{"formula": "ZrSnSe4", "case": "sheet, -1% biaxial strain in its plane", "xc": "RPBE", "workfunction [eV]": 5.65}
{"formula": "monoclinic Ga2NSb", "sg": "#6", "xc": "GGA-PBEsol", "theoretical electronic band gap [eV]": 0.00}
{"formula": "hexagonal WMoS2Se2", "sg": "#187", "case": "-3% biaxial strain in the (0001) plane", "xc": "GGA-PBE", "theoretical direct band gap [eV]": 1.425, "measured": "WMoS2Se2 (alloy, P63/mmc): optical gap = 1.74 eV (nanostructure, UV-Vis absorbance)"}
{"formula": "cubic Cr4Al13Ge4", "sg": "#216", "xc": "GGA-PBE", "atomic volume [Å^3/atom]": 16.1}
{"formula": "vanadium ditelluride", "case": "2D slab, on the lattice of MoTe2", "xc": "MACE-MPA-0 (machine-learned potential)", "lowest optical-branch frequency at the BZ center (negative for an imaginary mode) [1/cm]": 79.86}
{"formula": "tetragonal LaYAl2O6", "sg": "#121", "case": "-3% biaxial strain in the (001) plane", "xc": "GGA-PBE", "a-axis length [Å]": 5.158, "c [Å]": 7.788, "crystal density [g/cm3]": 6.056, "mean NN distance [Å]": 1.994, "minimum first-shell distance around Y [Å]": 2.344, "maximum first-shell Y–neighbour separation r_max [Å]": 2.344}
{"formula": "tetragonal BaCaF2Cl2", "sg": "#99", "xc": "DFT-LDA", "atomic volume [Å^3/atom]": 18.7}
{"formula": "monoclinic Co3In2Bi2", "sg": "#12", "xc": "SevenNet-0 (machine-learned potential)", "arithmetic mean of the Voigt and Reuss shear moduli [GPa]": 29.66, "VRH-averaged elastic modulus E [GPa]": 80.59, "Poisson's ratio (Voigt–Reuss–Hill average)": 0.359, "polycrystalline longitudinal sound velocity [km/s]": 3.638, "shear sound speed (polycrystalline) [km/s]": 1.708, "Debye temperature from elastic wave velocities [K]": 213.6}
{"formula": "monoclinic InGaAl4N6", "sg": "#8", "case": "+1.6% biaxial strain in the (100) plane, other dimensions held", "xc": "GGA-PBEsol", "strain energy [meV/atom]": 7.439, "average of the two in-plane principal stresses (tension taken as positive) [GPa]": 6.531}
{"formula": "Al2PAs", "sg": "P3m1", "case": "+2.4% shear strain between [0001] and [1-100]", "xc": "GGA-PBE", "remark": "doubtful", "average electron effective mass [m_0]": 0.41}
{"formula": "Cu2ZnSnS4", "sg": "I-4", "case": "-1.6% biaxial strain in the (001) plane", "xc": "r²SCAN", "strain perpendicular to the (001) plane [%]": 1.972}
{"formula": "body-centered cubic molybdenum", "xc": "revTPSS", "single-crystal elastic constant C44 [GPa]": 118.3, "measured": "C44 = 109 GPa (body-centered cubic, quoted earlier experiment)"}
{"formula": "orthorhombic HfTa3Si4", "sg": "#25", "xc": "PET-MAD-S 1.6 (machine-learned potential)", "remark": "doubtful: it relaxed to a cell whose proportions differ from the given one's by over 8%", "atomic volume [Å^3/atom]": 16.4}
{"formula": "cubic In6CrSn2O9", "sg": "#225", "xc": "PBE+U", "enthalpy of formation [eV/atom]": -1.45}
{"formula": "Au4Al5Sn3", "sg": "P-42m", "xc": "GGA-PBE", "atomic volume [Å^3/atom]": 21.2}
{"formula": "orthorhombic NbZr2GeO8", "sg": "#25", "xc": "SevenNet-0 (machine-learned potential)", "atomic volume [Å^3/atom]": 11.6}
{"formula": "hexagonal TaWS4", "sg": "#187", "case": "+0.8% uniaxial strain along [11-20]", "xc": "optB88-vdW", "N(E) within ~0.2 eV of EF [states/eV per atom]": 0.399, "strain energy [meV/atom]": 0.683, "uniaxial stress σ (positive in tension) [GPa]": 1.500}
{"formula": "D022 VPd3", "case": "on the lattice of TaPd3", "xc": "WC", "N(E) within ~0.2 eV of EF [states/eV per atom]": 0.873, "average band velocity magnitude at EF [10⁵ m/s]": 2.885, "spin polarization near the Fermi level [%]": 35.81, "maximum site-projected spin moment [Bohr magnetons]": 0.666}
{"formula": "monoclinic MnC2O6", "sg": "#14", "case": "+2.4% biaxial strain in the (001) plane", "xc": "r2SCAN+D3(BJ)", "theoretical electronic band gap [eV]": 2.15}
{"formula": "zinc-blende Si0.5Ge0.5", "sg": "#216", "xc": "PET-OMAD-S (machine-learned potential)", "remark": "without LO-TO splitting", "maximum zone-center phonon frequency (no LO-TO splitting) [1/cm]": 403, "measured": "Si0.5Ge0.5 (diamond-type random alloy, Fd-3m): highest zone-centre phonon = 490 cm⁻¹ (film, 300 K, Raman scattering)"}
{"formula": "trigonal LiAuB2C2", "sg": "#164", "xc": "SevenNet-l3i5 (machine-learned potential)", "arithmetic mean of the Voigt and Reuss shear moduli [GPa]": 49.07, "VRH-averaged elastic modulus E [GPa]": 128.5, "single-crystal elastic constant C11 [GPa]": 481.2, "single-crystal elastic constant C12 [GPa]": 198.3, "single-crystal elastic constant C13 [GPa]": -8.77, "single-crystal elastic constant C33 [GPa]": 89.72}
{"formula": "fcc copper", "xc": "PET-OMat-S (machine-learned potential)", "arithmetic mean of the Voigt and Reuss shear moduli [GPa]": 48.79, "VRH-averaged elastic modulus E [GPa]": 131.6, "single-crystal elastic constant C11 [GPa]": 177.6, "single-crystal elastic constant C12 [GPa]": 128.9, "single-crystal elastic constant C44 [GPa]": 77.43, "measured": "shear modulus = 45 GPa (fcc), Young's modulus = 129.8 GPa (isotropic), C11 = 168.4 GPa (single crystal, 300 K, adiabatic), C12 = 121 GPa (fcc, single crystal, 298 K), C44 = 75 GPa (cubic, single crystal, 298 K)"}
{"formula": "TiO2-II", "sg": "Pbcn", "case": "-1% uniaxial strain along [001]", "xc": "DFT-LDA", "atomic volume [Å^3/atom]": 9.9, "measured": "unstrained TiO2 (P42/mnm): volume = 10.41 Å³/atom (diffraction)"}
{"formula": "tetragonal TaIrCo2", "sg": "#123", "xc": "MS2", "atomic volume [Å^3/atom]": 12.7}
{"formula": "hexagonal ScAsSe2Te2", "sg": "#187", "xc": "PBE+D3(BJ)", "a-axis length [Å]": 3.769, "c [Å]": 12.12, "crystal density [g/cm3]": 5.934, "mean NN distance [Å]": 2.787}
{"formula": "ilmenite magnesium metastannate", "case": "at 3 GPa", "xc": "PET-OMat-S+D3(BJ) (machine-learned potential)", "atomic volume [Å^3/atom]": 11.2}
{"formula": "tetragonal ordered KI0.5Br0.5", "sg": "#123", "xc": "r2SCAN+D4", "atomic volume [Å^3/atom]": 35.0}
{"formula": "orthorhombic Lu4CoSn8", "sg": "#25", "case": "-0.5% biaxial strain in the (001) plane", "xc": "r²SCAN", "N(E) within ~0.4 eV of EF [states/eV per atom]": 0.459, "strain energy [meV/atom]": 0.616, "average of the two in-plane principal stresses (tension taken as positive) [GPa]": -0.628}
{"formula": "hexagonal ordered Sn0.5Si0.5C", "sg": "#187", "case": "on the lattice of GeSiC2", "xc": "rSCAN", "theoretical direct band gap [eV]": 1.281}
{"formula": "Sr3ZrRuO7", "sg": "I4mm", "case": "at 4 GPa", "xc": "r²SCAN", "atomic volume [Å^3/atom]": 13.7}
{"formula": "CuPt-ordered In0.5Ga0.5Sb", "sg": "#160", "xc": "DFT-LDA", "atomic volume [Å^3/atom]": 31.1}
{"formula": "orthorhombic EuNi4Si2", "sg": "#62", "xc": "PBE+U", "maximum site-projected spin moment [Bohr magnetons]": 6.660}